BCuHg₂Se₄ [#121] by HSE06 hybrid DFT => calculated direct gap Eg^dir 0.81 eV
LaGaTe2 [P21/m] by HSE06 hybrid DFT => calculated direct gap Eg^dir 1.60 eV
MgZnS2 [Pmn21] by HSE06 hybrid DFT => calculated direct gap Eg^dir 3.89 eV
chalcopyrite InLiSe₂ by HSE06+D3 => calculated direct gap Eg^dir 2.72 eV, ρ 4.70 g/cm^3, decomposition energy (negative if stable) -46 meV/atom [experiment: InLiSe2 (Pna21): band gap 2.8 eV (295 K, optical absorption); InLiSe2 (orthorhombic, Pna21): density 4.47 g/cm³]
P₄SiSnZn₂ [#82] by HSE06 hybrid DFT => calculated direct gap Eg^dir 2.20 eV, calculated band gap including spin-orbit coupling 2.00 eV, ρ 3.99 g/cm^3, decomposition energy (negative if stable) 8 meV/atom
CuNiS₃Sb [#19] by HSE06 hybrid DFT => calculated direct gap Eg^dir 1.35 eV
CaGe₂O₁₀SrTi₂ [#4] by HSE06 hybrid DFT => calculated direct gap Eg^dir 4.58 eV
BiGdO₃ [#148] by HSE06 hybrid DFT => calculated direct gap Eg^dir 3.89 eV, calculated band gap including spin-orbit coupling 3.68 eV [experiment: BiGdO3 (fluorite-type cubic, Fm-3m): band gap 2.25 eV (powder, UV-Vis diffuse reflectance)]